DFT results

Measurements on unstrained SrTiO3 (I4/mcm) find a volume of 11.84 Å³/atom (diffraction). PBE gives tetragonal SrTiO₃ (-3.6% biaxial strain in the (001) plane) a volume of 11.7 Å³/atom. EAM (force field) predicts that orthorhombic W₃Ni₂Al₄ [C222] has a lowest optical phonon at the zone centre (negative if imaginary) of 37.55 cm⁻¹. When FeF2 (P42/mnm) is measured, the ordered moment is 4 μB (for Fe, 23 K). PBE+U gives tetragonal FeF₂ [P4₂/mnm] a largest spin moment on one atom of 3.789 μB. PBE predicts that SrCaNi5Zn5 [Cmm2] has a lattice constant a of 5.319 Å, a lattice constant b of 9.074 Å, a lattice constant c of 7.965 Å, a density of 6.462 g/cm³, a mean distance to the nearest neighbour of 2.581 Å and a shortest distance from Zn to its first shell of neighbours of 2.473 Å.